Simulation summary

At the r²SCAN level, AuCs5AsP in R3m shows a hole mass (harmonic mean over directions) of 0.767 m_e, a shear modulus (Hill average) of 6.29 GPa, a Young's modulus (Hill average) of 16.89 GPa, an energy of mixing from Cs5AuAs2 and Cs5AuP2 in the R-3m structure of -0.599 meV/atom, a Poisson's ratio (Hill average) of 0.343 and a longitudinal speed of sound in a polycrystal of 2.270 km/s. At the PBEsol+SOC level, fct PtCo shows a density of states within about 0.4 eV of the Fermi level of 1.230 states/eV per atom, a largest spin moment on one atom of 1.835 μB and a largest orbital moment on one atom, in size of 0.098 μB. In experiments on it, the ordered moment is 1.7 μB (for Co, on a powder). According to r²SCAN, the (100) face of zircon-type VYbO4 (film 3.5 angstroms in thickness) (remark: doubtful: the reference from which the result counts may be unsound) has a surface energy of 0.7 J/m². At the PET-OMat-S (machine-learned potential) level, TaNb3Sn8 in P422 shows an energy of formation of -0.1 eV per atom. According to HSE, BiLuO4 in C2/c has a calculated widest gap near the Fermi level of 3.097 eV and a calculated gap between filled and empty levels of 2.265 eV. At the GGA-PBEsol level, the point defect W_Ti in Co7Ti4Ge6 in Im-3m (1 out of 8) shows a density of states within about 0.4 eV of the Fermi level of 0.829 states/eV per atom, a spin polarisation near the Fermi level of 3.22 %, a net spin moment of the cell of 1.692 μB and a largest spin moment on one atom of 0.356 μB. According to optPBE-vdW, the neutral point defect H_i in La5CSe4 in I4 (cell size N_atoms = 40) has a density of states within about 0.4 eV of the Fermi level of 0.510 states/eV per atom. According to MACE-MPA-0 (machine-learned potential), InAl2GaMg2O8 in Cm has a volume of 11 Å³ per atom. At the r2SCAN+SOC level, Pb substituting for Bi in LaSc2BiO6 in Pmm2 (1 in 4) shows a calculated widest gap near the Fermi level of 3.202 eV and a calculated gap between filled and empty levels of 0.000 eV. According to r²SCAN, the point defect Tl_In in BiIn2Ti5 in I4/mmm (1 out of 8) has a lattice constant a of 4.215 Å, a lattice constant c of 16.93 Å, a mean distance from the doped site to its 12 nearest neighbours of 3.012 Å and a change in volume per atom of 0.196 %. At the vdW-DF2 level, a neutral N-on-Ga antisite in Hf4GaN2 in P21/m (28-atom cell, from the pure elements) (remark: doubtful: it includes the strain energy of another functional's geometry) shows a defect formation energy of -2.0 eV. According to HSE, the point defect Mn_Cd (site 1 of 6) in Cd8S5SeTe2 in Pmm2 (1 out of 16) (remark: doubtful: it includes the strain energy of another functional's geometry) has a substitution energy of -0.5 eV. According to GGA-PBEsol, the (11-20) surface of CaYRh4Sn2 in P-6m2 (6.7 Å film) has a surface energy of 1.4 J/m². At the r2SCAN+rVV10 level, the neutral point defect V_N (site 4 of 6) in Ti2HfCr3N6 in P3m1 (48-atom supercell, referenced to the pure elements) (remark: doubtful: it includes the strain energy of another functional's geometry) shows a defect formation energy of 3.0 eV. According to optB88-vdW, VNbB in I4/mmm has a calculated band gap of 0.0 eV. According to r²SCAN, the neutral point defect As_Cl (site 3 of 3) in Zn3AsCl3 in Pm (cell size N_atoms = 28) has a mean outward shift of the defect site's first shell of neighbours of -0.080 Å and a largest shift of a host atom of 0.175 Å. At the GGA-PBEsol level, the point defect Au_Al in G-phase Al12Mn (4.17% Au-doped) shows a density of states within about 0.4 eV of the Fermi level of 0.341 states/eV per atom. According to GGA-PBEsol, Pb substituting for Ag in Ag2HgSnSe2Te2 in C2 (1 in 8) has a calculated gap between filled and empty levels of 0.000 eV. According to r²SCAN, the neutral point defect V_In (site 2 of 4) in GaIn4BAs6 in P1 (cell size N_atoms = 36) has a mean outward shift of the defect site's first shell of neighbours of -0.312 Å and a largest shift of a host atom of 0.567 Å. According to DD-r2SCANH, Tl2SrS2 in R-3m has a calculated band gap of 2.4 eV. According to GGA-PBEsol, the neutral point defect V_As (site 1 of 4) in In3PAs2 in P3m1 (cell size N_atoms = 48) (remark: doubtful: the moment doesn't fit the electron count, so bands are partly filled on this k-mesh) has a net spin moment of the cell of 0.555 μB and a largest spin moment on one atom of 0.035 μB. According to PET-OMAD-S (machine-learned potential), the neutral point defect V_Nb (next to 4 Al, 6 Nb and 4 W) in AlW4Nb5 in P4/mmm (40-atom supercell, referenced to the pure elements) has a defect formation energy of 2.6 eV. At the WC level, the point defect Sn_Te in ZnTe in P6422 (1 out of 12) shows a net spin moment of the cell of 0.089 μB and a largest spin moment on one atom of 0.032 μB. At the MS-B86bl level, the (110) surface of CrIrGa2 in Fm-3m (10.7 Å film) (remark: doubtful: it includes the strain energy of another functional's geometry) shows a surface energy of 1.1 J/m².